## RuWO4 (#47)
DFT (PBE) results
formation energy per atom: -1.48 eV per atom

## rhombohedral B4C (R-3m)
revPBE results
formation energy per atom: -0.05 eV per atom
observed: formation enthalpy = -72 kJ/mol, or -0.149 eV/atom

## Mg3Zn5Se2Te6 (R3m)
DFT-LDA results
formation energy per atom: -0.61 eV per atom

## Nb2LiNaO6 (#146)
DFT (PBE) results
formation energy per atom: -2.57 eV per atom

## NbW3S7Se (P3m1)
DFT-LDA results
remark: doubtful: it includes the strain energy of another functional's geometry
formation energy per atom: -1.02 eV per atom

## η-Zn2Mg (#194)
PET-OMAD-S (machine-learned potential) results
formation energy per atom: -0.15 eV per atom
observed: formation enthalpy = -32.7 kJ/mol (Zn2Mg type (C14), 298 K)

## SbB3N4 (#25)
PBE+D3(BJ) results
formation energy per atom: -0.01 eV per atom

## ZnMnCd2Te4 (#8)
DFT (PBE) results
remark: doubtful: it includes the strain energy of another functional's geometry
formation energy per atom: -0.35 eV per atom

## AlMgSe2I (#10)
PBE+D3(BJ) results
formation energy per atom: -0.76 eV per atom

## Al4PtCoCu2 (#65)
DFT (PBEsol) results
formation energy per atom: -0.51 eV per atom

## Cu5Ni (#164)
DFT (PBEsol) results
formation energy per atom: 0.00 eV per atom

## Pt2Fe3 (#139)
PET-OMat-S (machine-learned potential) results
formation energy per atom: -0.15 eV per atom

## Sr2NbTiO6 (P4/mmm)
LAK results
remark: doubtful: it includes the strain energy of another functional's geometry
formation energy per atom: -3.34 eV per atom

## AlCu3 (Pmm2)
rSCAN results
remark: doubtful: it includes the strain energy of another functional's geometry
formation energy per atom: -0.15 eV per atom
observed: AlCu3 (phase not stated): formation enthalpy = -16.8 kcal/mol, or -0.182 eV/atom (298 K)

## TiMoC2 (R-3m)
SevenNet-l3i5 (machine-learned potential) results
formation energy per atom: -0.49 eV per atom

## In3PAsN (Pm)
DFT (PBE) results
formation energy per atom: 0.01 eV per atom

## GaAg4Mn2Si (#166)
DFT (PBEsol) results
remark: doubtful: it includes the strain energy of another functional's geometry
formation energy per atom: 0.21 eV per atom

## Au2Ag3Zr3 (#25)
DFT-LDA results
remark: doubtful: it includes the strain energy of another functional's geometry
formation energy per atom: -0.18 eV per atom

## Fe5Gd2B2C2 (#12)
PBE+U results
formation energy per atom: -0.19 eV per atom

## Ru4Ni3 (#139)
DFT (PBEsol) results
formation energy per atom: 0.12 eV per atom

## wurtzite beryllium telluride
PBE+D3(BJ) results
formation energy per atom: -0.29 eV per atom

## CoCu (P-6m2)
DFT (PBE) results
formation energy per atom: 0.15 eV per atom

## Ni3Sn3Bi (Cm)
DFT (PBE) results
formation energy per atom: -0.16 eV per atom

## Hf3Nb2 (P3m1)
DFT-LDA results
remark: doubtful: it includes the strain energy of another functional's geometry
formation energy per atom: 0.21 eV per atom

## ordered Sn0.5Si0.5O2 (#113)
r2SCAN meta-GGA results
remark: doubtful: it includes the strain energy of another functional's geometry
formation energy per atom: -2.31 eV per atom

## scandium orthoarsenate (#82)
DFT (PBE) results
formation energy per atom: -2.18 eV per atom

## SnCO4 (P2)
SevenNet-0 (machine-learned potential) results
formation energy per atom: -1.18 eV per atom

## Ru2LaNaO6 (#44)
DFT (PBEsol) results
remark: doubtful
formation energy per atom: -1.80 eV per atom

## B2 GaRu
DFT-LDA results
remark: doubtful: it includes the strain energy of another functional's geometry
formation energy per atom: -0.28 eV per atom
observed: formation enthalpy = -70.8 kJ/mol (powder, high-temperature direct synthesis calorimetry)

## Cd2PbS2Se (#156)
MACE-MPA-0 (machine-learned potential) results
formation energy per atom: -0.52 eV per atom

## ordered GeSe0.4Te0.6 (#166)
TPSS results
formation energy per atom: -0.15 eV per atom

## GeSi2N4 (R3m)
r2SCAN meta-GGA results
remark: doubtful: it includes the strain energy of another functional's geometry
formation energy per atom: -0.71 eV per atom